{"formula": "Li₂GeSe₃", "sg": "#8", "xc": "HSE06", "computed band gap [eV]": 0.7}
{"formula": "Fe₂Zr₂Ta₃", "sg": "#12", "case": "(001) biaxial strain, ε = +2.4%", "xc": "AM05", "computed band gap [eV]": 0.0}
{"formula": "CaHfN2", "sg": "P4/nmm", "xc": "r2SCAN", "remark": "doubtful", "mean electron effective mass [m_e]": 0.37}
{"formula": "GaIn₂LiI₄", "sg": "#10", "xc": "r2SCAN", "volume [Å³/atom]": 37}
{"formula": "AlGa₂N₃", "sg": "#156", "case": "(0001) biaxial strain, ε = -1%", "xc": "PBE0", "computed band gap [eV]": 4.6, "experimental value": "AlGa2N3 (alloy, P63mc): band gap = 4.09 eV (film, photoluminescence peak)"}
{"formula": "Si-V", "case": "starting from the P6/mmm structure", "xc": "r2SCAN", "computed band gap [eV]": 0.0, "experimental value": "Si (Fd-3m): band gap = 1.09 eV (pure)"}
{"formula": "AlAu₂Y", "sg": "#225", "xc": "HSE06", "formation energy [eV/atom]": -0.7}
{"formula": "CrMnSe4", "sg": "C2/m", "xc": "SevenNet-0 (machine-learned potential)", "remark": "doubtful: it includes the strain energy of another functional's geometry", "formation energy [eV/atom]": -0.4}
{"formula": "Li₂BaO₂", "sg": "#141", "xc": "rigid-ion Morse (force field)", "bulk modulus [GPa]": 49}
{"formula": "C₁₆H₁₁N₃", "sg": "#2", "case": "at 2 GPa", "xc": "r2SCAN+D3(BJ)", "volume [Å³/atom]": 9, "experimental value": "C16H11N3 (P-1) at ambient pressure: volume = 9.89 Å³/atom (293 K, diffraction)"}
{"formula": "Na3AsS4", "sg": "I-42m", "case": "on the lattice of Ag3AsS4", "xc": "HSE06", "computed band gap [eV]": 3.6}
{"formula": "Cr₃Nb₃Ge₂", "sg": "#155", "xc": "r2SCAN", "formation energy [eV/atom]": -0.1}
{"formula": "ordered Sn₀.₆Si₀.₄", "sg": "#166", "case": "at 2 GPa", "xc": "optPBE-vdW", "density of states within about 0.2 eV of the Fermi level [states/eV per atom]": 0.056}
{"formula": "ordered Sr₀.₇₅Ca₀.₂₅Se", "sg": "#221", "case": "strained +2.25% in shear between [110] and [001]", "xc": "HSE06@PBE", "computed smallest direct gap [eV]": 3.036}
{"formula": "CdGeZn2O4", "sg": "P2/m", "xc": "SCAN", "remark": "doubtful: it includes the strain energy of another functional's geometry", "formation energy [eV/atom]": -1.2}
{"formula": "Al₄CuPtLa₂", "sg": "#38", "xc": "PBEsol", "formation energy [eV/atom]": -0.7}
{"formula": "SnIn₄Au₃", "sg": "#99", "xc": "LDA", "density of states within about 0.2 eV of the Fermi level [states/eV per atom]": 0.344}
{"formula": "Rh10SnGe5", "sg": "Pm", "case": "-3% biaxial strain in the (001) plane", "xc": "PET-OMat-S (machine-learned potential)", "volume [Å³/atom]": 15}
{"formula": "CuAlSTe", "sg": "Pmm2", "xc": "r2SCAN", "energy relative to the I212121 order [meV/atom]": 11.02}
{"formula": "BaTiSb2", "sg": "Cmcm", "xc": "PBEsol", "volume [Å³/atom]": 30}
{"formula": "ordered Cr₃Sn₀.₅Si₀.₅", "sg": "#143", "xc": "PET-OMat-S (machine-learned potential)", "shear modulus (Hill average) [GPa]": 111.2, "Young's modulus (Hill average) [GPa]": 282.0, "highest zone-centre vibration of the computed cell [cm⁻¹]": 395.9, "energy relative to the Pm-3 order [meV/atom]": -17.03, "Poisson's ratio (Hill average)": 0.269, "longitudinal speed of sound in a polycrystal [km/s]": 6.815}
{"formula": "ZrSiS₄", "sg": "#141", "case": "at 4 GPa", "xc": "HSE06", "volume [Å³/atom]": 20}
{"formula": "Bi₆OsO₁₂", "sg": "#148", "xc": "CHGNet 0.3.0 (machine-learned potential)", "lowest optical phonon at the zone centre (negative if imaginary) [cm⁻¹]": 56.85}
{"formula": "GaBiAg₂S₄", "sg": "#121", "xc": "HSE06", "formation energy [eV/atom]": -0.4}
{"formula": "V₂MgO₂F₈", "sg": "#12", "case": "(001) biaxial strain, ε = +2%", "xc": "r2SCAN+D3(BJ)", "volume [Å³/atom]": 14}
{"formula": "Pb₂RuCaO₆", "sg": "#148", "case": "under uniaxial strain of +3% in the [1-100] direction", "xc": "r2SCAN", "lattice constant c [Å]": 13.48, "density [g/cm³]": 7.772, "mean distance to the nearest neighbour [Å]": 2.069, "shortest distance from O to its first shell of neighbours [Å]": 1.918, "longest distance from O to its first shell of neighbours [Å]": 1.943, "mean transverse strain [%]": -0.954}
{"formula": "Y2Al3BN6", "sg": "R3", "xc": "PBEsol", "computed band gap [eV]": 2.5}
{"formula": "SnCu₆", "sg": "#166", "case": "+2.25% biaxial strain in (10-10), no Poisson relaxation", "xc": "SevenNet-0 (machine-learned potential)", "energy relative to the unstrained cell [meV/atom]": 9.708, "mean in-plane stress, positive in tension [GPa]": 4.899}
{"formula": "ordered Cs₁.₅Rb₀.₅KSb", "sg": "#156", "xc": "HSE06", "lattice constant a [Å]": 6.252, "lattice constant c [Å]": 11.91, "density [g/cm³]": 3.318, "mean distance to the nearest neighbour [Å]": 3.770}
{"formula": "Fe₃GaBa₂O₈", "sg": "#143", "xc": "HSE06", "remark": "not the ground state", "largest spin moment on one atom [μB]": 3.958}
{"formula": "MoW₂SiC₄", "sg": "#156", "case": "ordered P3m1 structure with 30% unlike-atom pairs", "xc": "LDA", "density of states within about 0.4 eV of the Fermi level [states/eV per atom]": 0.525}
{"formula": "ordered Mg₀.₅Cd₀.₅CuO₂", "sg": "#65", "xc": "PBEsol", "density of states within about 0.2 eV of the Fermi level [states/eV per atom]": 0.387}